Crystal & Symmetry & System & Method & Cell volume per atom [Å3/atom] & measured \\
\hline
Tl2SiTe2Se & P21/c & - & r2SCAN+rVV10 & 31.1 & - \\
Ca6MgZrIr & P4/nmm & - & r2SCAN & 35.0 & - \\
Cu21OTe16 & Pm & - & r2SCAN & 20.9 & - \\
Ca3MgAg3 & Cmcm & - & PBEsol & 25.3 & - \\
NaCaI3 & Fddd & - & r2SCAN & 39.8 & - \\
Fe2Pd & P4/mmm & - & r2SCAN & 13.1 & - \\
π-YbBO3 & - & - & r2SCAN & 10.5 & YbBO3 (P63/mcm): volume = 10.53 Å³/atom (diffraction) \\
Zn3In8Sn3N14 & P21 & - & r2SCAN+rVV10 & 14.5 & - \\
BaLa4Ti4O15 & P-3 & - & r2SCAN & 12.7 & - \\
Ir2Si3 & P63/mmc & - & r2SCAN & 15.2 & - \\
Ag3AsO4 & P-43n & - & r2SCAN & 14.5 & volume = 14.31 Å³/atom (diffraction) \\
Li3Pd2Be13 & P-6m2 & - & PBEsol & 9.5 & - \\
CdTiO3 & Pmc21 & - & r2SCANh & 10.9 & CdTiO3 (Pna21): volume = 11.03 Å³/atom (diffraction) \\
CsPrMgS3 & Cmcm & - & r2SCAN+rVV10 & 29.9 & - \\
W2Si3O12 & P321 & - & r2SCAN & 14.7 & - \\
Hg3V2O6 & P-1 & - & r2SCAN & 15.7 & - \\
Si7P8 & C2/m & - & HSE06 & 22.9 & - \\
Co3Be4B2 & P-62m & - & r2SCAN & 7.7 & - \\
K2Na2ZnAs2 & R-3m & - & r2SCAN+rVV10 & 30.9 & - \\
CaHf2O5 & P21/c & spin polarization neglected & HSE06 & 11.3 & - \\
Ca3InO4 & Pm-3m & - & r2SCAN & 14.1 & - \\
PbAl2P2Te2S8 & P1 & - & r2SCAN+rVV10 & 28.0 & - \\
NF3 & P213 & - & r2SCAN+rVV10 & 13.9 & - \\
La2MgZrS6 & P21/c & - & r2SCAN+rVV10 & 22.6 & - \\